DFT results

1. CoNi3Si8 [Pmmm], Zn substituting for Ni (site 2 of 2), 1 in 6: LAK density of states within about 0.4 eV of the Fermi level 0.276 states/eV per atom
2. NaLiTaNbO₆ [R3]: r2SCAN hole mass (harmonic mean over directions) 2.825 m_e, energy of mixing from Li2TaNbO6 and Na2TaNbO6 in the R3 structure 17.55 meV/atom
3. (112̄0) ilmenite cadmium metastannate surface, 11.0-Å-thick slab: r2SCAN electron affinity 5.43 eV
4. TaWTe4 [P-6m2]: rev-vdW-DF2 lattice constant a 3.605 Å, lattice constant c 13.96 Å
5. Ba₂As₂Se₅ [P2₁], neutral As vacancy defect (Vac_As) (site 4 of 4), 36-atom supercell: PBE mean outward shift of the defect site's first shell of neighbours 0.245 Å, largest shift of a host atom 0.782 Å
6. α-quartz silicon(IV) oxide, neutral O self-interstitial (Oᵢ), 27-atom supercell: PBEsol largest shift of a host atom 0.856 Å
7. Ga₂SeS, neutral S on the Se site (S_Se) in a sheet, 36-atom supercell: HSE06 (remark: doubtful) ionization potential 6.34 eV
8. TaSi₄C₅ [P3m1], neutral C on the Si site (C_Si) (site 3 of 4), 40-atom supercell: PBEsol density of states within about 0.4 eV of the Fermi level 0.187 states/eV per atom
9. LuCoTeSe [P3m1]: LDA lattice constant a 3.736 Å, lattice constant c 6.271 Å, density 9.651 g/cm³, mean distance to the nearest neighbour 2.555 Å, shortest distance between two atoms 2.467 Å
10. ThCr2Si2-type BaRh2As2 [I4/mmm], (101) surface, 11.5 Å film: rev-vdW-DF2 density of states within about 0.2 eV of the Fermi level 0.563 states/eV per atom
11. CsCl-type ruthenium monoaluminide, neutral Ru on the Al site (Ru_Al), 32-atom supercell: r2SCAN density of states within about 0.4 eV of the Fermi level 0.765 states/eV per atom
12. (111) L12 Pt₃Zn surface, 8.9-Å-thick slab: PBEsol work function 5.29 eV
13. WMoTe₄ [P2₁/m]: rVV10 density of states within about 0.4 eV of the Fermi level 0.326 states/eV per atom
14. α-arsenic, neutral He at an interstitial site (Heᵢ), 32-atom supercell: WC density of states within about 0.4 eV of the Fermi level 0.143 states/eV per atom
15. B2 NiMn [Pm-3m], (110) surface, 6.1 Å film: revPBE work function 4.24 eV
16. SnGe₃SSe₃ [R3m], freestanding sheet, 1L: rev-vdW-DF2 cleavage energy 1.04 J/m²
17. Cs₂CdHgCl₆ [Fm3̄m]: PBEsol highest zone-centre vibration of the computed cell 281.9 cm⁻¹
18. CeAgSb2 [P4/nmm], (100) surface, 6.5 Å film: PBEsol mean distance to the nearest neighbour 2.934 Å, distance between the film's outermost nuclei 4.583 Å, shortest distance between two atoms 2.738 Å
19. KTaO3 [Pm-3m], neutral O vacancy, 35-atom cell, from the pure elements: PBEsol formation energy 6.01 eV
20. CsKAg₂O₂ [Immm]: PBEsol density 4.797 g/cm³, mean distance to the nearest neighbour 2.286 Å, lattice constant a 5.919 Å, lattice constant b 9.701 Å, lattice constant c 10.12 Å, mean distance from Cs to its 4 nearest neighbours 2.941 Å
21. (100) rutile-type zirconium(IV) oxide surface [P4₂/mnm], 4.9-Å-thick slab: HSE06@PBE calculated smallest direct gap 6.119 eV [experiment: bulk ZrO2 (monoclinic, P21/c): smallest direct gap = 5.3 eV (electron energy loss spectroscopy)]
22. (112̄0) ZrWTi₂C₄ surface [R3̄m], 7.8-Å-thick slab: PBEsol surface energy 3.37 J/m²
23. (110) MgIn surface [P4/mmm], 6.9-Å-thick slab: LDA work function 4.08 eV
24. (112̄0) MgHgZnS₃ surface [P3m1], 7.9-Å-thick slab: PBE surface energy 0.41 J/m²
25. Na3LiS4 [P3m1]: PBE+D3(BJ) calculated widest gap near the Fermi level 1.303 eV, calculated gap between filled and empty levels 1.303 eV
26. HfZrCl₈ [P2]: PBE+D3(BJ) (remark: doubtful) volume 27.4 Å³ per atom
27. Ti₂WSi₆ [C2/m]: PET-MAD-S 1.6 (machine-learned potential) shear modulus (Hill average) 109.2 GPa, Young's modulus (Hill average) 261.0 GPa, Poisson's ratio (Hill average) 0.195, longitudinal speed of sound in a polycrystal 6.917 km/s, transverse speed of sound in a polycrystal 4.258 km/s, elastic Debye temperature 584.2 K
28. alpha-dibismuth triselenide, freestanding sheet, 3-layer-thick film: PBE+D3 electron affinity 5.12 eV
29. (110) Hf₂TiC₂O surface [I4/mmm], 9.1-Å-thick slab: PBEsol calculated band gap 0.00 eV
30. (010) Ga₃As₂Sb surface [Imm2], 6.3-Å-thick slab: HSE06+D3(BJ) ionization potential 4.93 eV
31. CdCl2-type CoCl2 [R-3m], sheet, 1 layer: rVV10 ionization potential 6.58 eV
32. (110) cubic indium monophosphide surface [F4̄3m], 12.5-Å-thick slab: revPBE calculated band gap 1.23 eV [experiment: bulk InP (cubic, F-43m): band gap = 1.34 eV (293 K)]